Simulation summary

1. HfSn2SiO8 (Cmm2), -0.75% strain applied along the [010] axis: LDA harmonic mean of the directional hole effective masses 1.673 m_e
2. ordered MoS1.75Se0.25 (P3m1): GFN1-xTB (tight binding) (remark: doubtful: it relaxed to a cell whose proportions differ from the given one's by over 8%) average volume per atom 18.2 Å³/atom
3. wurtzite AlN (P63mc), -1% biaxial strain parallel to (10-10): PBE (remark: without LO-TO splitting) maximum zone-center phonon frequency (no LO-TO splitting) 720 cm^-1 [experiment: AlN (F-43m): highest zone-centre phonon = 646 cm⁻¹ (film, infrared spectroscopic ellipsometry)]
4. Li2TaNbO6 (R3), +2% biaxial strain in the (0001) plane: HSE06@PBE calculated bandgap 5.97 eV